Computed values

- Tm2O2S (thulium oxysulfide) in P-3m1: PBEsol+U (remark: doubtful: the run may have ended in a false, metastable or unconverged electronic or spin state) density of states N(E) averaged over approximately EF ± 0.2 eV 1.851 states/eV per atom, spin polarisation of the electronic states near the Fermi level -92.83 %, largest local magnetic moment (spin contribution) 1.823 Bohr magnetons
- Sr2Zn4GeSi3 in P-4m2: sX-LDA theoretical Eg 0.0 eV
- NbCu7 in Fm-3m, -1.6% biaxial strain in the (001) plane: GGA-PBEsol (remark: doubtful: the cells may be in different spin or electronic states, so their differences needn't come from the stated change) ρ 9.073 g cm⁻³, lattice strain perpendicular to the (001) planes 2.333 %
- Rh4Fe in R-3m: GGA-PBEsol unit-cell edge length a 2.657 Å, unit-cell parameter c 32.22 Å, ρ 11.83 g cm⁻³, average nearest-neighbor distance ⟨dNN⟩ 2.603 Å, minimum first-shell distance around Rh 2.568 Å, largest Rh–ligand distance in the first coordination shell 2.701 Å
- 3R-niobium disulphide in R3m, pressurized to 1 GPa: rev-vdW-DF2 reflectance R at λ = 589 nm 29.72 %, 589 nm refractive index 3.377, optical constant k at λ = 589 nm 0.250, 193 nm refractive index 1.707, optical constant k at λ = 193 nm 2.297
- CoAu5Al2Bi2 in P3m1: MACE-MPA-0 (machine-learned potential) formation energy per atom 0.0 eV per atom
- MgAu2Ga in P63/mmc, +1.5% equibiaxial strain in (11-20): PET-OMat-S (machine-learned potential) E(ε) − E(0) 3.264 meV/atom, average in-plane stress (tensile positive) 1.774 GPa
- GeF4 (germanium(IV) fluoride) in I-43m, pressurized to 1 GPa: HSE06+D3 (remark: doubtful: two programs disagree under rev-vdW-DF2) V/N 15 Å³ per atom; vs experiment: GeF4 (I-43m) at ambient pressure: volume 16.50 Å³/atom (diffraction)